First-principles data

* fcc Ir (Fm-3m), (110) surface: r2SCAN E_vac − EF 5.16 eV; vs experimental value: work function = 5.42 eV (single crystal, (110) face, recommended value from a review of measurements)
* thortveitite-type In2Ge2O7 (C2/m): HSE06 formation energy per atom -1.69 eV per atom
* hafnium cobalt nitride (Hf3CoN) (#63): r2SCAN (remark: the magnetic order is undecided) total magnetic moment per atom 0.14 μB per atom
* AgHg2AlS4 (I-42m), (001) surface: r2SCAN ionisation energy 5.75 eV